At the r²SCAN level, the cadmium indium germanide CdInGe (space group No. 216) shows an energy of formation of 0.15 eV/atom.

At the GGA-PBEsol level, the lutetium tantalum oxide LuTaO₄ (space group No. 141) shows a static permittivity of 15.7. Measurements on LuTaO4 (M'-type fergusonite, P2/a, P2/c) find a static permittivity of 16.2 (ceramic, 300 K, infrared reflectivity fit).

According to HSE06@PBE, Al₂As₃Ga₂P (space group No. 115) has a theoretical band gap of 1.90 eV.

According to r²SCAN, As₂GaIn₂P (space group No. 71) (2 GPa) has a volume of 20.5 Å³/atom.

According to PBE+D3(BJ), MoS₇SeW₃ (space group No. 156) (biaxially strained by +1% in the (0001) plane) has a strain normal to the (0001) plane of -0.333 %.

According to GGA-PBEsol, the Zn-Cd-Al compound ZnCdAl (space group No. 99) (uniaxially strained by -3% along [110], zero transverse strain) has a density of states within about 0.2 eV of the Fermi level of 0.268 states/eV per atom, a mean Fermi velocity of 10.43 10⁵ m/s, an energy relative to the unstrained cell of 6.787 meV/atom and a uniaxial stress, positive in tension of -4.022 GPa.

At the GGA-PBE level, the hafnium zirconium titanium oxide Hf₂ZrTiO₈ (space group No. 35) (uniaxial [100] strain of -3%) shows a hole mass (harmonic mean over directions) of 2.003 m_e and a uniaxial stress, positive in tension of -11.49 GPa.

At the PBE+D3(BJ) level, MoSeTe (space group P-6m2) shows a bulk modulus of 52 GPa.

At the GGA-PBEsol level, the tungsten molybdenum oxide W₃MoO₁₂ (space group No. 107) ((001) plane strained biaxially by -3%, remaining dimensions unchanged) (remark: doubtful) shows a hole mass (harmonic mean over directions) of 1.529 m_e.

According to MACE-MPA-0 (machine-learned potential), the iron scandium oxide FeScO₃ (space group No. 155) (remark: not the ground state) has an elastic constant C44 of 66.63 GPa.

At the r²SCAN level, the tantalum vanadium tungsten nitride Ta₃VW₂N₆ (space group No. 25) (biaxially strained by +1.5% in the (001) plane) shows a longest distance from N to its first shell of neighbours of 2.241 Å and a strain normal to the (001) plane of -0.824 %.

According to revPBE, InO₄S₂Sb₃ (space group No. 38) (8 GPa) has a density of states within about 0.2 eV of the Fermi level of 0.052 states/eV per atom.

According to TPSS, the cesium lead oxide Cs₂PbO₃ (space group No. 36) (4 GPa) (remark: doubtful) has a hole mass (harmonic mean over directions) of 2.721 m_e.

According to GGA-PBEsol, Sn4Se3S (space group Pm-3m) has a lowest optical phonon at the zone centre (negative if imaginary) of -54.44 cm⁻¹.

According to r²SCAN, C₈Si₇Zr (space group No. 6) has a theoretical smallest direct gap of 2.158 eV.

According to MACE-MPA-0+D3(BJ) (machine-learned potential), the indium aluminum oxide InAlO₃ (space group No. 155) has a bulk modulus of 194 GPa.

According to GGA-PBE, the Fe-Co-Ni compound FeCoNi (space group No. 44) (biaxially strained by +2% in the (001) plane) has a net moment of 1.64 μB/atom. In experiments on unstrained Fe0.3333Co0.3333Ni0.3333 (alloy, Fm-3m), the saturation moment per atom is 1.7 μB (5 K, SQUID magnetometry).

According to MACE-MPA-0 (machine-learned potential), the Fe-Co compound Fe₃Co₂ (space group No. 69) (biaxially strained by -2% in the (100) plane) has an energy relative to the unstrained cell of 5.078 meV/atom and a mean in-plane stress, positive in tension of -3.338 GPa.

According to r²SCAN, Ru2Rh (space group Cmcm) (-0.8% uniaxial strain along [100]) has a volume of 13.5 Å³/atom.

According to PET-MAD-S 1.6 (machine-learned potential), the Y-Zn compound YZn₃ (space group No. 225) (3 GPa) has a volume of 17.0 Å³/atom. Experiment gives YZn3 (Pnma) at ambient pressure a volume of 18.62 Å³/atom (diffraction).

At the r²SCAN level, the lutetium yttrium scandium oxide Lu₂YSc₃O₉ (space group No. 156) (biaxially strained by -3% in the (0001) plane) shows a volume of 11.8 Å³/atom.

According to r²SCAN, a nanosheet of tungsten selenide WSe₂ has an electron affinity of 3.69 eV.

According to SevenNet-l3i5+D3(BJ) (machine-learned potential), Ge2ZrO6 (space group Immm) has a volume of 10.2 Å³/atom.

At the PET-MAD-S 1.6+D3(BJ) (machine-learned potential) level, InGaSe2 (space group R3m) (+1% biaxial strain in the (0001) plane) shows a lowest optical phonon at the zone centre (negative if imaginary) of 45.50 cm⁻¹.